First-principles data

ZrC (space group No. 194)
functional: DFT-PBEsol
bulk modulus: 184 GPa
observed: ZrC (NaCl type (B1), Fm-3m): bulk modulus 214.2 GPa (298 K, sample density 6.118 g/cm3)

TiVGe2 (space group No. 166)
functional: PET-MAD-S 1.6 (machine-learned potential)
bulk modulus: 109 GPa

ScN (space group No. 216), on the lattice of InN
functional: DFT-PBEsol
bulk modulus: 104 GPa
observed: ScN (Fm-3m): bulk modulus 221 GPa (powder, synchrotron XRD in a diamond anvil cell to 53.9 GPa)

zinc-blende GaAs (space group F-43m)
functional: DFT-PBEsol
bulk modulus: 69 GPa
observed: bulk modulus 74.8 GPa (zincblende)

fluorite-type SrCl2 (space group No. 225)
functional: PW91
bulk modulus: 36 GPa
observed: bulk modulus 36.81 GPa (fluorite, 298 K, adiabatic, from single-crystal constants, Brillouin scattering elastic constants)

Cd4SeTe3 (space group Pmm2)
functional: Stillinger-Weber (force field)
bulk modulus: 45 GPa

InN (space group No. 194)
functional: rev-vdW-DF2
bulk modulus: 148 GPa
observed: InN (wurtzite, P63mc): bulk modulus 125 GPa (X-ray diffraction)

ZnWO4 (space group No. 216)
functional: DFT-PBEsol
bulk modulus: 67 GPa
observed: ZnWO4 (wolframite, P2/c): bulk modulus 145 GPa (powder, high-pressure x-ray diffraction)

B2 WMo (space group Pm-3m), started as CsCl type
functional: AM05
bulk modulus: 305 GPa

TiTaRuCu (space group No. 99)
functional: DFT-PBEsol
bulk modulus: 210 GPa

AuAl2 (space group Fm-3m), on the lattice of AuGa2
functional: DFT-PBE
bulk modulus: 71 GPa

cuprite (Cu2O)
functional: CHGNet 0.3.0 (machine-learned potential)
bulk modulus: 141 GPa
observed: bulk modulus 112 GPa (cuprite, simple cubic, quoted earlier experiment)

Fe2Co2Ni (space group No. 107)
functional: MACE-MPA-0 (machine-learned potential)
bulk modulus: 186 GPa

ZnZrI6 (space group No. 146)
functional: PET-OMat-S+D3(BJ) (machine-learned potential)
bulk modulus: 13 GPa

Ga2InC2 (space group No. 139)
functional: MACE-MPA-0 (machine-learned potential)
bulk modulus: 115 GPa

NbSiC2 (space group No. 156)
functional: PET-OMat-S (machine-learned potential)
bulk modulus: 190 GPa

MoPAs (space group No. 8)
functional: SevenNet-0 (machine-learned potential)
bulk modulus: 141 GPa

cubic SrSnO3 (space group No. 221)
functional: DFT-PBE
bulk modulus: 144 GPa

Ca4ZrO6 (space group No. 167)
functional: SevenNet-l3i5 (machine-learned potential)
bulk modulus: 86 GPa

Pb2SSe (space group No. 12)
functional: MACE-MPA-0 (machine-learned potential)
bulk modulus: 46 GPa

ErCoAuB2 (space group No. 119)
functional: MACE-MPA-0 (machine-learned potential)
bulk modulus: 164 GPa

TaC (space group P-62m), on the lattice of TaN
functional: DFT (LDA)
bulk modulus: 365 GPa
observed: unstrained TaC (Fm-3m): bulk modulus 330 GPa

Ga6P3As2Sb (space group No. 156)
functional: GFN1-xTB (tight binding)
bulk modulus: 63 GPa

Cu2CdSiO4 (space group P-3m1)
functional: SevenNet-l3i5 (machine-learned potential)
bulk modulus: 130 GPa

ScTaC2 (space group Imma)
functional: DFT-PBEsol
bulk modulus: 254 GPa

NbMnSi2 (space group No. 31)
functional: PET-OMat-S (machine-learned potential)
bulk modulus: 167 GPa

Ba2TiRuO6 (space group No. 225)
functional: SevenNet-0 (machine-learned potential)
bulk modulus: 151 GPa

zinc blende SiGe
functional: GFN1-xTB (tight binding)
bulk modulus: 76 GPa

SnPb2Ge3 (space group No. 119)
functional: DFT-PBE
bulk modulus: 39 GPa

CdSc2SnO6 (space group No. 187)
functional: DFT (LDA)
bulk modulus: 150 GPa

HfB2 (space group No. 191), on the lattice of AlB2
functional: DFT-r2SCAN
bulk modulus: 463 GPa
observed: unstrained HfB2 (P6/mmm): bulk modulus 222 GPa

Hf3ZrN4 (space group No. 65)
functional: MACE-MPA-0 (machine-learned potential)
bulk modulus: 272 GPa